Calculated properties

formula & symmetry & case & theory & computed band gap [eV] & measured \\
\hline
ordered Mg$_{0.625}$Cd$_{0.375}$Se & No. 16 & lattice parameters set to Mg$_{5}$Cd$_{3}$S$_{8}$ values & WC & 2.3 & - \\
ordered AlTe$_{0.5}$Se$_{0.25}$S$_{0.25}$ & No. 156 & under 1 GPa pressure & GW (G₀W₀@PBE) & 1.5 & - \\
GeSi$_{6}$C$_{7}$ & No. 160 & - & PBEsol & 1.6 & - \\
zinc-blende AlP & No. 216 & +1.5% strain applied along the [001] axis & PBE & 1.6 & unstrained AlP (F-43m): band gap = 2.45 eV (300 K) \\
Ge8SSe7 & Pm & -1.5% biaxial strain in the (001) plane & LDA+SOC & 0.3 & - \\
Al$_{2}$O$_{3}$ & No. 160 & +1.5% strain applied along the [11$\bar{2}$0] axis & revPBE & 4.1 & unstrained Al2O3 (α, R-3c): band gap = 8.8 eV (direct) \\
NiN$_{6}$H$_{12}$O$_{4}$ & No. 12 & +3.6% [010] uniaxial strain, lateral dimensions fixed & rev-vdW-DF2 & 1.0 & - \\
In$_{2}$CH$_{2}$ & No. 119 & - & r2SCAN & 0.8 & - \\
Ag$_{3}$AsSe$_{3}$ & No. 161 & -2% (0001) biaxial strain & PBE+D3(BJ) & 0.7 & - \\
hexagonal LaCl$_{3}$ & - & under 4 GPa pressure & revPBE & 4.2 & LaCl3 (P63/m) at ambient pressure: optical gap = 6.53 eV (10 K, luminescence excitation spectrum) \\
hexagonal BN & - & [11$\bar{2}$0]–[1$\bar{1}$00] shear strain: +1.12% & PBE+D2 & 3.5 & unstrained BN (hexagonal (α-BN), P63/mmc): band gap = 6.0 eV (approximate) \\
WZ AlAs & - & -3.6% strain applied along the [11$\bar{2}$0] axis & GW (G₀W₀@PBE) & 2.0 & unstrained AlAs (F-43m): band gap = 2.16 eV \\
ZnTe & No. 216 & - & B3LYP & 2.6 & band gap = 2.3 eV (bulk) \\
Sc$_{3}$InAl$_{2}$N$_{6}$ & No. 8 & - & r2SCAN & 2.7 & - \\
B1 AlN & - & - & PBEsol & 4.5 & AlN (hexagonal): band gap = 6.2 eV (300 K, direct) \\
Al$_{6}$PAs$_{5}$ & No. 156 & - & HSE06@PBE & 2.0 & - \\
K$_{4}$ZnP$_{2}$ & No. 20 & - & HSE06@PBE & 1.8 & - \\
YInN$_{2}$ & No. 156 & lattice parameters set to ScInN$_{2}$ values & HSEsol & 2.0 & - \\
Sc$_{3}$PO$_{7}$ & No. 160 & - & HSE06 & 6.7 & - \\
P-AuBr & - & -2.4% (001) biaxial strain & r²SCAN+D3(BJ) & 1.7 & - \\
laffittite (AgHgAsS$_{3}$) & - & - & PBE0@PBE & 2.7 & band gap = 1.9 eV (powder) \\
tetragonal ZrOS & - & - & GW (G₀W₀@PBE) & 1.6 & - \\
LiBiV$_{4}$O$_{12}$ & No. 2 & under 5 GPa pressure & LAK & 1.7 & - \\
TaNbO5 & Pmc21 & +3% biaxial strain in the (010) plane, other dimensions held & HSE06@PBE & 4.5 & - \\